We ran PBE+U on KMnV2O7 (P2/c) and found that its net magnetic moment μ is 0.36 μB/atom.

We ran PBEsol on CoCs$_{2}$CuF$_{6}$ (Fm$\bar{3}$m) and found that its net magnetic moment μ is 0.27 μB/atom.

When L10 FeNi (P4/mmm) is calculated with PBEsol, the net magnetic moment μ is 1.57 μB/atom. When Fe0.5Ni0.5 (alloy, Fm-3m) is measured, the saturation moment per atom is 1.65 μB (magnetisation).

We ran PBE+U on chromium ferrite (Imma) and found that its net magnetic moment μ is 0.57 μB/atom. Experimentally, Fe2CrO4 (spinel, Fd-3m) has a saturation moment per atom of 0.29 μB (approximate).

When LiNaNi$_{4}$O$_{6}$ (P$\bar{3}$m1) is calculated with revPBE (remark: doubtful), the net magnetic moment μ is 0.02 μB/atom.

We ran PBEsol on AlO$_{6}$RuSb$_{2}$ (C2/m) and found that its net magnetic moment μ is 0.06 μB/atom.

We ran r²SCAN on Co$_{3}$Mn$_{2}$Pd (P3m1) and found that its net magnetic moment μ is 1.61 μB/atom.

When CsNiO$_{8}$Si$_{3}$ (C2) is calculated with PBE+U, the net magnetic moment μ is 0.00 μB/atom.

When HfO$_{6}$RuSr$_{2}$ (I4/m) ((100)-plane biaxial strain: -2%) is calculated with PBE, the net magnetic moment μ is 0.20 μB/atom.

We ran PBE on Mg4CoCu (P6222) and found that its net magnetic moment μ is 0.11 μB/atom.

When MnGeO4 (Cmmm) is calculated with r²SCAN (remark: not the ground state), the net magnetic moment μ is 0.50 μB/atom.

When LiNbO3-type nickel titanate ((0001)-plane biaxial strain: +1%) is calculated with r²SCAN, the net magnetic moment μ is 0.00 μB/atom. Measurements on unstrained NiTiO3 (R-3) find a saturation moment per atom of 0.446 μB (in a saturating field, 1.5 K, pulsed-field magnetisation).